Computed values

According to PBEsol, Ti2WMoCo8 (#156) (+3.6% shear, axes [0001] and [1-100]) has a net moment of 0.39 μB/atom.

According to HSEsol, MnCo2Sn (#225) (under biaxial strain of +1.5% in the (111) plane) has a net moment of 1.55 μB/atom. Experiment gives unstrained MnCo2Sn (L2_1 Heusler, Fm-3m) a saturation moment per atom of 1.25 μB (magnetic measurements).

At the PBEsol+SOC level, UFeS3 (#63) (uniaxial ε_[001] = +2.4%, ε⊥ = 0) shows a net moment of 0.35 μB/atom.

At the HSE06 level, Sc2MnTeO8 (#65) (magnetic moments reversed on every other (010) plane) shows a net moment of 0.00 μB/atom.

According to DD-r2SCANH, C14H24N2NiO15P4 (#15) has a net moment of 0.03 μB/atom.

According to PBEsol, FeCoNi2 (#44) (using the RuCoNi2 cell parameters) has a net moment of 1.40 μB/atom.

At the HSE06 level, CoNi3 (I4/mmm) shows a net moment of 1.07 μB/atom. When CoNi3 (Fm-3m) is measured, the saturation moment per atom is 0.9 μB (extrapolated to 0 K and infinite field, magnetic induction).

At the PBEsol level, Mn2CoGe (#216) (at p = 16 GPa) shows a net moment of 0.75 μB/atom. In the lab, Mn2CoGe (F-43m) at ambient pressure shows a saturation moment per atom of 0.7475 μB (polycrystal, 5 K, SQUID).